Computed values

Compound, Symmetry, System, measured, Theory, Remark, Highest phonon wavenumber at q = 0 (without LO–TO splitting) [cm^-1]
Y6ScAlN8, P2/m, -, -, PET-MAD-S 1.6 (machine-learned potential), without LO-TO splitting, 609
In7PAs6, "R3m, #160", -, -, SevenNet-0 (machine-learned potential), without LO-TO splitting, 292
α-cristobalite SiO2, P41212, +1.5% biaxial strain in the (001) plane, "unstrained SiO2 (P41212): highest zone-centre phonon = 1196 cm⁻¹ (powder, infrared spectroscopy)", PBEsol, without LO-TO splitting, 1192
ZnCo, "Pm-3m, #221", -, -, PET-OMat-S (machine-learned potential), without LO-TO splitting, 259
Sr4Bi2O, "I4/mmm, #139", -, -, LDA, without LO-TO splitting, 309
PdNi5Sn2, "Pmm2, #25", -, -, PET-OMat-S (machine-learned potential), without LO-TO splitting, 246
Ti2Si3C5, "R3m, #160", -, -, PBEsol, without LO-TO splitting, 844
ordered Sc0.6In0.4N, "R-3m, #166", "(0001) biaxial strain, ε = +1.5%", -, PBE, without LO-TO splitting, 585
Cd4SSeTe2, "C2/m, #12", -, -, MACE-MPA-0 (machine-learned potential), without LO-TO splitting, 160
Zr4GeP7, Pm, -, -, PET-MAD-S 1.6 (machine-learned potential), without LO-TO splitting, 385
ordered Si0.125Ge0.875, "P-43m, #215", "(111) biaxial strain, ε = +1.6%", -, PBEsol, without LO-TO splitting, 375
InGaSSe, "R3m, #160", "(0001) biaxial strain, ε = +0.8%", -, PBE+D3(BJ), without LO-TO splitting, 288
diamond-cubic Ge, "Fd-3m, #227", -, highest zone-centre phonon = 301 cm⁻¹ (Raman spectroscopy), optB86b-vdW, without LO-TO splitting, 275
InTe, "R3m, #160", -, -, r²SCAN+rVV10, without LO-TO splitting, 206
Cu2O, Pn-3m, -, "highest zone-centre phonon = 605 cm⁻¹ (cuprite, single crystal, infrared reflectance with Kramers-Kronig transformation)", WC, without LO-TO splitting, 660
ordered Ga0.8Al0.2As, "Cm, #8", -, -, PET-OMat-S+D3(BJ) (machine-learned potential), without LO-TO splitting, 364